Simulation summary

| crystal | space group | case | observed | method | remark | result |
|---|---|---|---|---|---|---|
| sodium ferrite (NaFeO2) | C2/m | ε_biax = +1% in the (001) plane | unstrained NaFeO2 (Pna21): volume = 13.60 Å³/atom (diffraction) | CHGNet 0.3.0+D3(BJ) (machine-learned potential) | doubtful | average volume per atom 10.7 Å³/atom |
| Al2 Ba1 Nb2 O12 Sr3 | I4mm | - | - | DFT (PBEsol) | - | average volume per atom 12.1 Å³/atom |
| tetragonal rutile tin dioxide | - | uniaxially strained by -0.8% along [001] | - | MACE-MPA-0 (machine-learned potential) | - | lowest ω_opt(Γ) (< 0 if imaginary) 111.2 cm⁻¹ |
| Co3 Li7 Mn2 O12 | C2/m | - | - | PBE+U | - | net magnetization 0.25 μB/atom |
| zinc blende indium arsenide | F-43m | ε_biax = -0.8% in the (001) plane | unstrained InAs (F-43m): volume = 27.79 Å³/atom (diffraction) | DFT (PBEsol) | - | average volume per atom 28.6 Å³/atom |
| Ag1 F12 Li1 Sb2 | R-3m | - | - | PET-MAD-S 1.6+D3(BJ) (machine-learned potential) | - | average volume per atom 16.9 Å³/atom |
| Ge2 Pb1 Si1 | P3m1 | ε_biax = +1.5% in the (0001) plane | - | DFT (r2SCAN) | doubtful: it includes the strain energy of another functional's geometry | E_strain 9.194 meV/atom |
| CoAl2 | P-3m1 | - | - | MACE-MPA-0 (machine-learned potential) | - | compression modulus 112 GPa |
| As2 Ga1 In1 | Cm | - | - | PET-MAD-S 1.6 (machine-learned potential) | - | average volume per atom 25.5 Å³/atom |
| Au3 In1 | P-3m1 | - | - | vdW-DF | - | mean carrier speed at the Fermi energy 9.977 10⁵ m/s |
| zinc blende aluminum arsenide | F-43m | ε_biax = -1% in the (111) plane | unstrained AlAs (F-43m): smallest direct gap = 2.9 eV (300 K) | DFT (PBEsol) | - | theoretical smallest direct gap 1.950 eV |
| B2 MgAg | Pm-3m | - | - | DFT (r2SCAN) | without LO-TO splitting | maximum zone-center phonon frequency (no LO-TO splitting) 207 cm⁻¹ |
| Cu5 O4 Tl3 | Cm | - | - | PBE+D3(BJ) | doubtful: it includes the strain energy of another functional's geometry | enthalpy of formation -0.37 eV/atom |
| Ge1 O16 Ti1 Zr6 | C2 | - | - | DFT (PBEsol) | doubtful: it includes the strain energy of another functional's geometry | enthalpy of formation -3.25 eV/atom |
| Hf2 Na2 O5 | P4/mmm | - | - | revTPSS | doubtful: it includes the strain energy of another functional's geometry | enthalpy of formation -2.75 eV/atom |
| Zn2BiBr | R3m | - | - | DFT (LDA) | - | enthalpy of formation -0.03 eV/atom |
| Cd2AlNbS6 | R3 | - | - | DFT (PBE) | - | enthalpy of formation -0.73 eV/atom |
| Ba2 Ir1 O6 Sr1 | Fm-3m | - | - | LAK | not the ground state; doubtful: it includes the strain energy of another functional's geometry | enthalpy of formation -2.37 eV/atom |
| Hf5 S2 Se8 | P-3m1 | - | - | PBE+D3(BJ) | - | average volume per atom 23.7 Å³/atom |
| Ge3 Si2 Sn1 | Cc | - | - | MACE-MPA-0 (machine-learned potential) | - | average volume per atom 23.9 Å³/atom |
| As3 Ga5 P2 | Imm2 | - | - | PET-MAD-S 1.6 (machine-learned potential) | - | average volume per atom 21.7 Å³/atom |
| Cd1 Hg1 Se2 | P-4m2 | biaxially strained by +1% in the (001) plane, cell otherwise fixed | - | DFT (PBE) | - | mean nearest-neighbour distance 2.711 Å; shortest Se–neighbor distance in the first coordination shell 2.704 Å; longest Se bond length in the first coordination shell 2.729 Å |
| SiC | Imm2 | - | SiC (phase not stated): shear modulus = 168 GPa (298 K); SiC (α (6H), P63mc): Young's modulus = 450 GPa | PET-OMat-S (machine-learned potential) | - | modulus of rigidity (Hill average) 133.3 GPa; VRH Young's modulus 324.0 GPa |
| Ruddlesden–Popper Li2SrNb2O7 | I4/mmm | ε_biax = +1% in the (001) plane | - | PET-OMat-S (machine-learned potential) | - | E_strain 2.293 meV/atom; half-trace of the in-plane stress tensor (compression negative) 2.956 GPa |